Computed values

Calculations on Co2Cs5O7 [Cmcm] with r²SCAN+U yield a magnetic moment per atom of 0.00 μB/atom.
With r2SCAN meta-GGA, we obtain for La2Pt7 [R-3m] (ISPIN = 1) a theoretical density of 15.85 g/cm³, a cohesive energy per atom of 6.25 eV/atom and a density of states at the Fermi energy of 0.85 per eV per atom.
With r2SCAN meta-GGA, we obtain for AsPd3Si2Ti3 [P-62m] a theoretical density of 7.24 g/cm³, an energy relative to competing phases of 55 meV/atom, a cohesive energy per atom of 5.10 eV/atom and a density of states at the Fermi energy of 0.44 per eV per atom.
With LDA+U, by the generalised Bloch theorem, we obtain for Co2MnO4Zn [Pm] a GBT spin-spiral energy gain ΔE vs. the lowest collinear state of 2.6 meV per magnetic atom and a spin-spiral period length 2π/q via the generalized Bloch theorem (GBT) of 14.0 angstrom.
Calculations on AlGeSe [P-3m1] with r²SCAN+rVV10 yield a theoretical density of 4.09 g/cm³, an energy relative to competing phases of 11 meV/atom and a cohesive energy per atom of 4.08 eV/atom.
With DFT (PBEsol), we obtain for NaO6VW [Cm] a theoretical min. direct gap of 2.93 eV.
With G0W0@r²SCAN, before the exciton, we obtain for RbClO4 [Pnma] a one-shot GW bandgap before subtracting the exciton binding energy of 9.99 eV.
Calculations on shortite C3Ca2Na2O9 with r2SCAN meta-GGA yield a volume per atom of 12.0 Å^3/atom. As measured, C3Ca2Na2O9 (Amm2) has a volume of 12.12 Å³/atom (diffraction).
Calculations on YMnB4 [Pbam] with r2SCAN meta-GGA yield an enthalpy of formation of -0.66 eV/atom.
With r²SCAN+rVV10, we obtain for Cs2Te3V [C2/m] a theoretical density of 4.43 g/cm³, an energy relative to competing phases of 30 meV/atom and a cohesive energy per atom of 3.26 eV/atom.
Calculations on chlorine pentafluoride [P4/n] with r2SCAN meta-GGA yield a volume per atom of 14.9 Å^3/atom.
Calculations on Al3Fe8V5 [Pm-3m] (double counting: fixed, kelvin: 600) with PBEsol+DMFT at 600 K with a fixed double counting yield a smaller of the magnetic-ion shares of the valence and conduction band edge states in DMFT, taken as 0 when no gap exists or a wide band sets it of 0.0 %.
Calculations on NaCl-type barium polonide with r2SCAN meta-GGA yield a magnetic moment per atom of 0.00 μB/atom.
With r²SCAN+rVV10, we obtain for ClMnNZn [P3m1] a magnetic moment per atom of 0.00 μB/atom.
With r2SCAN meta-GGA, we obtain for PdCuSn [Pnma] a volume per atom of 16.1 Å^3/atom.
Calculations on InPd [P2_13] with derived from the RPA on formation and cohesion (on PBEsol's orbitals) yield a RPA-calculated compound formation energy ΔE_f per In of -1.20 eV.